| Compound | Symmetry | Case | Method | Remark | Result | experiment |
|---|---|---|---|---|---|---|
| MgTiIrGa | F4̄3m | uniaxially strained by +1% along [111] | LDA | - | theoretical smallest direct gap 1.088 eV | - |
| eskolaite (chromia) | - | - | LC-ωPBE | not the ground state | magnetic moment 1.20 μB/atom | - |
| TaNb₂Rh₃ | P4/mmm | - | MACE-MPA-0 (machine-learned potential) | - | volume 16.0 Å³/atom | - |
| Ta₄W | R3̄m | - | r²SCAN+SOC | - | density of states within about 0.2 eV of the Fermi level 1.018 states/eV per atom | - |
| WGe₅C₆ | C222 | fixed WSi₅C₆ cell | PBEsol | - | density of states within about 0.4 eV of the Fermi level 0.335 states/eV per atom | - |
| zinc-blende aluminum nitride | - | (001) biaxial strain, ε = -1% | GW (G₀W₀@PBE) | - | theoretical smallest direct gap 5.722 eV | AlN (F-43m): smallest direct gap 5.93 eV (film, spectroscopic ellipsometry) |
| YScCTe | P6̄m2 | - | HSE06 | without LO-TO splitting | highest zone-center phonon 513 cm-1 | - |
| Pd₃PtPb₄ | Pm | fixed Pd₃PtSn₄ cell | PET-MAD-S 1.6 (machine-learned potential) | without LO-TO splitting | highest zone-center phonon 174 cm-1 | - |
| ilmenite-type calcium metaplumbate | - | - | r2SCAN | doubtful | hole mass (harmonic mean over directions) 2.697 m_e | - |
| Ag₂ZnPbSe₄ | I4̄ | - | PET-OMAD-S (machine-learned potential) | - | elastic constant C44 23.39 GPa; Poisson's ratio (Hill average) 0.362; longitudinal speed of sound in a polycrystal 3.377 km/s; transverse speed of sound in a polycrystal 1.572 km/s; elastic Debye temperature 177.1 K | - |
| TaAgCu4 | F-43m | - | vdW-DF | - | volume 14.2 Å³/atom | - |
| La₃Tl₃S₃TeSe₂ | Cm | - | r2SCAN | - | volume 31.9 Å³/atom | - |
| Ba2Sr2As2O | I4/mmm | - | LDA | - | electron effective mass 0.16 m_e | - |
| Nb₂TaTiSi₂ | Immm | - | OFR2 | doubtful: it includes the strain energy of another functional's geometry | energy of mixing from NbTiSi and NbTaSi in the I4/mmm structure -11.90 meV/atom | - |
| Ca2ScO3Cl | P4/nmm | - | M06 | - | theoretical smallest direct gap 6.292 eV | - |
| Na₄H₄TeS₃ | Cm | - | HSE06 | - | formation energy -0.52 eV/atom | - |